Computed values

According to r2SCAN+rVV10, 8H-silicon carbide has a mean atomic volume of 10 Å^3/atom. Experimentally, SiC (P63mc) has a volume of 10.34 Å³/atom (8-layer polytype, diffraction).
At the strained cells' levels (r2SCAN, without spin-orbit coupling) level, GeSi₂S₆ (C2/c, no. 15) shows a hole deformation potential of 1.3 eV.
At the r2SCAN+rVV10 level, the (116) surface of Sr4CdTl3 (I4/mmm) (remark: perhaps lowered by a distortion) shows a surface energy σ of 0.8 J/m2.
According to r2SCAN, CuCrTiSe4 (Imma) has a mean atomic volume of 20 Å^3/atom.
At the r2SCAN level, Zn₃Sr₂Ge (Pmm2, no. 25) (wavelength: 1000, thickness: 10) shows a 1000 nm reflectivity contrast between light polarizations of 39 points.
At the r2SCAN level, Au₂AsP₂ (C2/m, no. 12) shows a mean atomic volume of 20 Å^3/atom.
According to r2SCAN, NdAgZn2 (Pnma) has a mean atomic volume of 20 Å^3/atom.
At the r2SCAN+rVV10 level, V₄TaH₄ (I4/m, no. 87) shows a magnetic moment per atom of 0.0 μ_B/atom.
At the r2SCAN level, VCa₅O₆ (C2/m, no. 12) shows a magnetic moment per atom of 0.0 μ_B/atom.
According to Boltzmann equation in r2SCAN, with Co's mass set to 27, 2H-silver cobalt oxide (P6₃/mmc, no. 194) (temperature: 300, mass of: Co, mass: 27.0) has an off-diagonal share of the phonon thermal conductivity at room temperature from r2SCAN Boltzmann transport with one atomic species assigned a different mass of 0.13 %, a four-phonon scattering fraction for heat-carrying modes at room temperature from the Boltzmann transport equation with r2SCAN and an altered atomic mass for one element of 9.8 %, a Λ50 at room temperature (phonon BTE, r2SCAN, mass of one element changed) of 100.1 nm, a κph,a (300 K, r2SCAN BTE, modified mass for one atomic species) of 105.34 W/(m·K), a b-direction κph at room temperature from the Peierls–Boltzmann equation at the r²SCAN level, with one element assigned a different atomic mass of 105.34 W/(m·K) and a c-axis lattice thermal conductivity at room temperature from the Boltzmann transport equation in r2SCAN with the atomic mass of one element altered of 39.90 W/(m·K).
According to r2SCAN, the (10-10) surface of Ac6IrO12 (R-3) has a surface energy σ of 0.9 J/m2.
According to r2SCAN, Sn₃Sr₉N₂(011̄1) (P3̄m1, no. 164) has a surface energy σ of 0.6 J/m2.
According to r2SCAN, Al₂GaMn(101) (P4₂/mnm, no. 136) has a surface energy σ of 1.4 J/m2.
According to r2SCAN+U+rVV10, CoCaF₆ (R3̄, no. 148) has a r2SCAN+U BTE 4ph share of heat-carrying phonon scattering at room temperature of 27.1 % and a MFP above which phonons contribute half of κL at room temperature from the Boltzmann transport equation with r²SCAN+U of 8.3 nm.
According to r2SCAN+rVV10, the (010) surface of Ti3SnO8 (P2) has a surface energy σ of 1.5 J/m2.
At the G0W0 with spin-orbit coupling level, In₂SiO₅ (Pnnm, no. 58) shows a calculated band gap of 4.8 eV.